DFT results

YGa2 (No. 191), -2.25% biaxial strain parallel to (11-20), zero out-of-plane strain | GGA-PBEsol (remark: doubtful: the average over energy may be far from the value at the Fermi level itself, and can even change the other way) | density of states within about 0.2 eV of the Fermi energy 0.418 states/eV per atom
HfSiC2 (P3m1) | rSCAN | conduction-band effective mass 0.35 m₀
rock-salt TaC (No. 225), (001) in-plane biaxial strain of +0.8% | r²SCAN | density of states within about 0.2 eV of the Fermi energy 0.308 states/eV per atom | average Fermi velocity 9.883 10⁵ m/s | isotropically averaged Drude plasma energy 8.362 eV | intraband plasma frequency ωp (E ∥ ab) 8.350 eV | intraband plasma frequency ωp (E ∥ c) 8.385 eV | product of resistivity and electron mean free path, averaged over directions 7.064 10⁻¹⁶ Ω m² [expt.: unstrained TaC (Fm-3m): plasma energy 7.9 eV (fit to optical phase data)]
TiNiGe half-Heusler | GGA-PBEsol | hole conductivity effective mass (directional harmonic mean) 0.877 m₀ | Hill-averaged shear modulus GH 90.42 GPa | Hill-averaged Young's modulus 228.3 GPa | elastic constant C11 263.8 GPa | elastic constant C12 108.2 GPa
BeZn2S3 (No. 156) | PET-OMAD-S (machine-learned potential) | Hill-averaged shear modulus GH 39.17 GPa | Hill-averaged Young's modulus 101.2 GPa | elastic constant C11 137.5 GPa | elastic constant C12 53.83 GPa | elastic constant C13 46.21 GPa | elastic constant C33 162.6 GPa
BN (P-6m2) | rev-vdW-DF2 | theoretical Eg (direct) 4.402 eV [expt.: BN (hexagonal layered, P63/mmc): smallest direct gap 6.36 eV (film, 300 K, photocurrent excitation spectroscopy)]
Ta3HfC4 (No. 123) | GGA-PBEsol | cell volume per atom 11 A^3/atom
LiNO3 (R-3c) | PBE+D4 | cell volume per atom 10 A^3/atom